Simulation summary

[r2SCAN] MgIn2O4 in Imma: electronic permittivity by r2SCAN = 3.99
[r2SCAN] Ga₂AlAsTe₃ in P1, No. 1: electronic permittivity by r2SCAN = 9.41
[r2SCAN] Ag₂ZnIn₂S₅ in C222₁, No. 20: electronic permittivity by r2SCAN = 6.38
[r2SCAN] CsSbSe₂ in P2₁/c, No. 14: electronic permittivity by r2SCAN = 6.24
[r2SCAN] CuGa₅Se₈ in C2, No. 5: electronic permittivity by r2SCAN = 7.78; vs experiment: CuGa5Se8 (tetragonal ordered vacancy compound, I-42m): electronic permittivity 7 (300 K, spectroscopic ellipsometry)
[r2SCAN] ScSCl in Pmmn: electronic permittivity by r2SCAN = 5.00
[r2SCAN] Sr5B4TeO14 in P4/mnc: electronic permittivity by r2SCAN = 3.09
[r2SCAN] TiSnO4 in P-421m: electronic permittivity by r2SCAN = 5.36
[r2SCAN] ScSe2 in C2/m: electronic permittivity by r2SCAN = 8.91
[r2SCAN] SnTa₂O₆ in C2/c, No. 15: electronic permittivity by r2SCAN = 5.58
[r2SCAN] Ca₅Al₂Sb₆ in Pbam, No. 55: electronic permittivity by r2SCAN = 11.85
[r2SCAN] KSrBiHfO₆ in F4̄3m, No. 216: electronic permittivity by r2SCAN = 4.43
[r2SCAN] Ag₂CdSiS₄ in Pmn2₁, No. 31: electronic permittivity by r2SCAN = 5.77
[r2SCAN] tetragonal CaTiO₃: electronic permittivity by r2SCAN = 5.65; vs experiment: CaTiO3 (Pnma): electronic permittivity 6 (300 K)
[r2SCAN] ordered Mg₀.₂₅Cd₀.₇₅Te in P4̄3m, No. 215: electronic permittivity by r2SCAN = 6.69
[r2SCAN] Ag₂MgGeTe₄ in I4̄2m, No. 121: electronic permittivity by r2SCAN = 10.30
[r2SCAN] ordered Mg₀.₂₅Cd₀.₇₅Se in Pmn2₁, No. 31: electronic permittivity by r2SCAN = 5.65
[r2SCAN] Sb₂Si₃O₉ in P6₃/m, No. 176: electronic permittivity by r2SCAN = 3.23
[r2SCAN] Bi₂Si₃O₉ in P6₃/m, No. 176: electronic permittivity by r2SCAN = 3.44
[r2SCAN] CsCu5S3 in Pmma: electronic permittivity by r2SCAN = 8.01
[r2SCAN] K4ZrO4 in P-1: electronic permittivity by r2SCAN = 2.67
[r2SCAN] Ba₂CdP₂ in Cmc2₁, No. 36: electronic permittivity by r2SCAN = 8.69
[r2SCAN] Sm₃GaO₆ in Cmc2₁, No. 36: electronic permittivity by r2SCAN = 3.97
[r2SCAN] BaO₃ in Aea2, No. 41: electronic permittivity by r2SCAN = 2.98
[r2SCAN] InSbS₃ in Cmc2₁, No. 36: electronic permittivity by r2SCAN = 9.10
[r2SCAN] stannite Ag₂CdSnS₄: electronic permittivity by r2SCAN = 6.90
[r2SCAN] CuAu-ordered In₀.₅Al₀.₅As: electronic permittivity by r2SCAN = 9.89
[r2SCAN] AlSiCN in Pmn21: electronic permittivity by r2SCAN = 5.37
[r2SCAN] ZnIn2Se4 in I-4: electronic permittivity by r2SCAN = 6.88; vs experiment: ZnIn2Se4 (I-4): electronic permittivity 6.84 (film, nanostructure, transmittance and reflectance)
[r2SCAN] GaO in Pbca, No. 61: electronic permittivity by r2SCAN = 4.21
[r2SCAN] Li2BaSnTe4 in I-42m: electronic permittivity by r2SCAN = 6.95
[r2SCAN] ZrSnO₄ in P2/c, No. 13: electronic permittivity by r2SCAN = 4.38